First-principles data

In the lab, Rh2O3 (R-3c) shows a = 5.11, c = 13.82 Å (corundum type).
Q: What does vdW-DF3-opt2 give for Rh2O3 (R-3c)?
A: The a-axis length is 5.153 Å and the unit cell dimension c is 13.859 Å.

Q: What does DFT (PBEsol) give for cesium indium chloride (CsInCl₃) (I4/m, No. 87)?
A: The E_f is -1.5 eV/atom.

As measured, RbTi2(PO4)3 (R-3c) has a bulk modulus of 104 GPa (R-3c, single crystal, high-pressure single-crystal XRD).
Q: What does vdW-DF2 give for RbTi2(PO4)3 (R-3c)?
A: The bulk modulus B_0 is 112 GPa.

Q: What does vdW-DF-cx give for spinel ZnGa2O4 (Fd-3m)?
A: The C33 is 249 GPa, the C44 is 109 GPa and the C66 is 109 GPa.

Q: What does r²SCAN+rVV10 give for silicon hexaboride (Pm3̄m, No. 221)?
A: The cohesive energy E_coh is 5.58 eV/atom.

Task: estimate the revPBE result for barium nickel fluoride (Cmc2₁, No. 36) (remark: of the electrons alone, at long wavelengths).
Answer: optical index n 1.69 and birefringence 0.181

Task: estimate the BEEF-vdW result for erbium monosilicide (Cmcm, No. 63).
Answer: E_f -0.8 eV/atom

Measurements on CrN (Fm-3m) find a formation enthalpy of -29.8 kcal/mol (298 K).
Q: What does r²SCANh give for rock-salt CrN (Fm-3m)?
A: The E_f is -0.9 eV/atom.

Experimentally, OsSe2 (Pa-3) has a = 5.93 Å (C2 (pyrite type)).
Q: What does revPBE+D3 give for pyrite-type osmium diselenide?
A: The a-axis length is 5.930 Å.

In experiments on TiBe12 (I4/mmm), a = 7.35, c = 4.19 Å (D2b, alternative cell to larger D2a cell).
Q: What does vdW-DF2 give for titanium beryllide (I4/mmm, No. 139)?
A: The a-axis length is 7.311 Å and the unit cell dimension c is 4.129 Å.

As measured, Fe3P (I-4) has a = 9.1, c = 4.45 Å (tetragonal).
Task: estimate the HSE06+D3 result for schreibersite (triiron phosphide).
Answer: a-axis length 9.109 Å and unit cell dimension c 4.449 Å

Task: estimate the DD-r²SCANH result for SrCd2Sb2 (P-3m1) (on the r2SCAN+rVV10 structure) (remark: without spin–orbit coupling, which may invert its bands).
Answer: computed bandgap 0.7 eV

Experimentally, KI (Fm-3m) has a band gap of 6.2 eV (rocksalt).
Q: What does G₀W₀@r²SCAN, plus r²SCAN's shift by spin-orbit coupling give for KI (Fm-3m) (on the r2SCAN+rVV10 structure)?
A: The computed bandgap is 6.3 eV.

In experiments on RbBr (Fm-3m), the static permittivity is 4.9 (infrared reflectivity oscillator fit).
Task: estimate the r²SCAN+D3 result for rock-salt RbBr (Fm-3m).
Answer: ε_s 5

Task: estimate the vdW-DF-cx result for potassium palladium selenide (K₂PdSe₁₀) (Pbam, No. 55).
Answer: E_f -0.4 eV/atom

When BiB3O6 (C2) is measured, the band gap is 4.55 eV (single crystal).
Q: What does r²SCAN with spin-orbit coupling, by independent particles and with the shift to HSE06's gap, where absorption reaches 1 per μm give for alpha-bismuth triborate (r2SCAN-optimized structure) (remark: by direct transitions alone, 0.28 eV above the indirect gap)?
A: The computed E_g,opt is 5.15 eV.

Task: estimate the HSE06+D3 result for perovskite samarium scandate.
Answer: E_f -3.8 eV/atom

Experiment gives IrAs3 (Im-3) a = 8.467 Å.
Task: estimate the DFT (LDA) result for skutterudite iridium triarsenide.
Answer: a-axis length 8.433 Å

Q: What does r²SCANh give for CsCdInTe3 (C2/c)?
A: The a-axis length is 12.694 Å, the cell parameter along the b axis is 12.694 Å, the unit cell dimension c is 24.702 Å and the beta is 97.36 deg.

As measured, HfPt (Pm-3m) has a volume of 16.85 Å³/atom (diffraction).
Q: What does LAK give for CrB-type HfPt?
A: The volume per atom is 19 Å³ per atom.

In experiments on CoCr2O4 (Fd-3m), the band gap is 2.5 eV (single crystal, 10 K, optical conductivity onset from reflectivity).
Task: estimate the vdW-DF2 result for cobalt chromite spinel.
Answer: computed minimum direct band gap 1.01 eV

Measurements on Yb2Ti2O7 (Fd-3m) find an ordered moment of 0.95 μB (for Yb, at 0.06 K, by neutron diffraction, on a powder).
Task: estimate the revTPSS result for ytterbium titanate (Fd3̄m, No. 227).
Answer: local spin moment on Yb 0.84 Bohr magnetons

Experiment gives YFe2 (Fd-3m) a saturation moment per atom of 0.9333 μB.
Q: What does PBE0 give for MgCu2-type YFe₂?
A: The magnetization M is 1.3 μB per atom.

In the lab, RbI (Fm-3m) shows a formation enthalpy of -328 kJ/mol (298 K).
Q: What does LAK give for NaCl-type rubidium iodide?
A: The E_f is -1.7 eV/atom.

In the lab, HfZn2 (Fd-3m) shows a Debye temperature of 289 K (calorimetric, low-temperature thermal measurement).
Task: estimate the optB88-vdW result for C15 HfZn₂ (Fd3̄m, No. 227).
Answer: v_L 4.25 km/s, v_T 2.31 km/s and θ_Debye 302 K

As measured, CsPbCl3 (Pm-3m) has a shear modulus of 5.67 GPa (cubic perovskite, 323 K, Hill average of single-crystal constants, pulse ultrasonic elastic constants) and a Poisson's ratio of 0.373 (cubic perovskite, single crystal, 323 K, isotropic Hill average from single-crystal elastic constants, ultrasonic pulse).
Q: What does revTPSS give for cubic cesium lead chloride?
A: The G (polycrystalline average) is 9.47 GPa, the Young's modulus (isotropic average) is 24.9 GPa, the Poisson's ratio (polycrystalline average) is 0.314, the C11 is 52.1 GPa, the C12 is 7.3 GPa and the C13 is 7.3 GPa.

Measurements on BaO (Fm-3m) find a formation enthalpy of -133.4 kcal/mol (heat of oxidation per mole of metal).
Q: What does DFT (PBEsol) give for NaCl-type barium oxide?
A: The E_f is -2.6 eV/atom.

Measurements on Ba2YInTe5 (Cmc21) find a = 4.514, b = 20.087, c = 14.093 Å (153 K, X-ray diffraction, on the paper's own axes).
Task: estimate the DFT (r2SCAN) result for barium yttrium indium telluride (Ba₂YInTe₅) (Cmc2₁, No. 36).
Answer: a-axis length 4.565 Å, cell parameter along the b axis 20.475 Å and unit cell dimension c 14.324 Å

In the lab, CrSi2 (P6222) shows a volume of 12.02 Å³/atom (diffraction).
Q: What does PBE0 give for C40 chromium disilicide?
A: The volume per atom is 11 Å³ per atom.

Task: estimate the r²SCANh result for zinc-blende aluminum phosphide.
Answer: G (polycrystalline average) 52.5 GPa, Young's modulus (isotropic average) 132 GPa, Poisson's ratio (polycrystalline average) 0.260, C11 140 GPa, C12 67.9 GPa and C13 67.9 GPa

Task: estimate the BLYP result for skutterudite CeRu₄Sb₁₂.
Answer: C33 161 GPa, C44 40.7 GPa and C66 40.7 GPa

Task: estimate the HSE06+D3 result for K3B6O10Cl (R3m).
Answer: computed minimum direct band gap 7.02 eV